With r²SCAN, we obtain for a zinc atom occupying a gallium lattice site (Zn_Ga) (site 1 of 2) in SrGa4O7 (#15) (1/8 substitution) a lattice constant a of 13.56 Å, a lattice constant b of 9.307 Å, a lattice constant c of 5.673 Å, a mean distance from the doped site to its 4 nearest neighbours of 1.937 Å and a change in volume per atom of 0.669 %.
Calculations on CaNiSiGe2(1 0 0) (#107) (film thickness 6.3 Å) with HSE (remark: doubtful) yield a density of states within about 0.2 eV of the Fermi level of 0.355 states/eV per atom.
With HSE, we obtain for Ca5MgS6(0 1 0) (#12) (film thickness 5.9 Å) a calculated band gap of 2.5 eV.
Calculations on MnRh6CdIn4 (#65) with r²SCAN yield a volume of 16 Å³ per atom.
With HSE, we obtain for a (110) film of BaPdS2 (thickness ~11 Å, Ca replacing the outermost Ba atoms) a calculated band gap of 1.6 eV.
With BEEF-vdW, we obtain for a lead atom occupying an iridium lattice site (Pb_Ir) in Sr4IrO6 (#167) (1/4 substitution) (remark: doubtful: it includes the strain energy of another functional's geometry) a substitution energy of -0.1 eV.
With HSE, we obtain for ZrPd2Ag(1 1 0) (#123) (film thickness 7.3 Å) a calculated band gap of 0.0 eV.
With rev-vdW-DF2, we obtain for a fluorine atom occupying a nitrogen lattice site (F_N) (site 1 of 2) in beta-Ta2N (1/9 substitution) (remark: doubtful: it includes the strain energy of another functional's geometry) a substitution energy of 3.6 eV.
Calculations on a sheet of VSe2 (#187) (number of layers: 4) with r2SCAN+D3(BJ) yield a cleavage energy of 0.5 J/m².
Calculations on CdHg3Zn2S6 (#156) with r²SCAN yield a lattice constant a of 4.037 Å and a lattice constant c of 20.10 Å.
In the lab, BaFeO3 (Pm-3m) shows a = 3.97 Å (cubic perovskite, powder). In the lab, BaFeO3 (perovskite type) shows a density of 6.303 g/cm³ (X-ray cell volume). With r²SCAN, we obtain for cubic BaFeO3 (#221) a lattice constant a of 3.939 Å, a density of 6.550 g/cm³, a mean distance to the nearest neighbour of 2.133 Å and a mean distance from Ba to its 12 nearest neighbours of 2.786 Å.
With DFT-LDA, we obtain for MnZrS3(1 0 0) (#11) (film thickness 13.9 Å) a net moment of 0.9 μB per atom.
Calculations on a neutral Te vacancy in Fr2ZnTe2 (C2/c) (30-atom cell) with HSE yield a mean outward shift of the defect site's first shell of neighbours of -0.377 Å and a largest shift of a host atom of 0.544 Å.
Calculations on a gallium atom occupying a lead lattice site (Ga_Pb) (site 1 of 3) in Pb3CdSn2Se6 (#1) (1/6 substitution) with rev-vdW-DF2 (remark: doubtful: it includes the strain energy of another functional's geometry) yield a substitution energy of 0.8 eV.
Calculations on Ti3Ga2N(0 0 1) (#213) (film thickness 10.2 Å) with HSE yield a calculated band gap of 0.0 eV.
Calculations on ordered Hg0.5Zn0.5S0.5Se0.5(0 1 0) (#6) (film thickness 18.1 Å) with HSE yield an ionization potential of 6.0 eV.
Calculations on a neutral tungsten antisite on the gold site (W_Au) in WPt6Au (#123) (32 atoms/cell) with r²SCAN yield a density of states within about 0.4 eV of the Fermi level of 0.668 states/eV per atom.
With MACE-MPA-0 (machine-learned potential), we obtain for a germanium atom occupying a phosphorus lattice site (Ge_P) (next to 4 N) in P4N6O (#58) (1/16 substitution) a substitution energy of 2.1 eV.
With HSE, we obtain for a zinc atom occupying a cadmium lattice site (Zn_Cd) (site 5 of 5) in ordered CdSe0.375Te0.625 (#8) (1/16 substitution) a substitution energy of 0.0 eV.
Calculations on ordered Ta0.5Nb0.5Ge2(0 1 0) (#12) (film thickness 10.1 Å) with GGA-PBEsol yield a density of states within about 0.2 eV of the Fermi level of 0.561 states/eV per atom.
With BEEF-vdW, we obtain for Y2ScTe2(1 0 0) (#127) (film thickness 12.0 Å) (remark: doubtful: it includes the strain energy of another functional's geometry) a surface energy of 0.8 J/m².
Calculations on Cl substituting for O in ScOF (P41212) (25% Cl) with GGA-PBEsol (remark: doubtful: the moment doesn't fit the electron count, so bands are partly filled on this k-mesh) yield a calculated widest gap near the Fermi level of 4.004 eV and a calculated gap between filled and empty levels of 0.000 eV.
With GGA-PBEsol, we obtain for P substituting for O (site 2 of 3) in BaSrPtO3 (C2/m) (1 in 18) a substitution energy of 4.6 eV.
With r²SCAN, we obtain for Sn substituting for Sb (site 2 of 4) in In4AlAsSb4 (Imm2) (1 in 12) a lattice constant a of 4.481 Å, a lattice constant b of 4.520 Å, a lattice constant c of 32.20 Å, a mean distance from the doped site to its 4 nearest neighbours of 2.780 Å and a change in volume per atom of 0.024 %.
With r²SCAN, we obtain for TaW2Mo8(1 0 0) (#12) (film thickness 11.2 Å) a mean distance to the nearest neighbour of 2.583 Å, a distance between the film's outermost nuclei of 10.30 Å and a shortest distance between two atoms of 2.420 Å.
With SG4, we obtain for a neutral missing germanium atom (v_Ge) in LaZnRhGe2 (#119) (25-site supercell, all Δμ = 0 relative to the elemental phases) (remark: doubtful: it includes the strain energy of another functional's geometry) a defect formation energy of 1.9 eV.
Calculations on HfNbAg(0 0 1) (#129) (film thickness 9.6 Å) with r²SCAN yield a density of states within about 0.2 eV of the Fermi level of 1.351 states/eV per atom.
Calculations on cubic Zr2C (Fd-3m) with r²SCAN yield an energy of formation of -0.8 eV per atom.
With r²SCAN, we obtain for LaTlSSe (#160) an energy of formation of -1.7 eV per atom.
With HSE, we obtain for ordered Cs0.5Rb0.5NaS (#99) a calculated band gap of 3.4 eV.
Calculations on a neutral Ge vacancy (6-fold site) in PdNi2Ge4 (R-3m) (28-atom cell) with r²SCAN yield a mean outward shift of the defect site's first shell of neighbours of 0.063 Å and a largest shift of a host atom of 0.099 Å.
Calculations on SrNiF6 (R-3m) with r²SCAN yield a calculated band gap of 2.1 eV.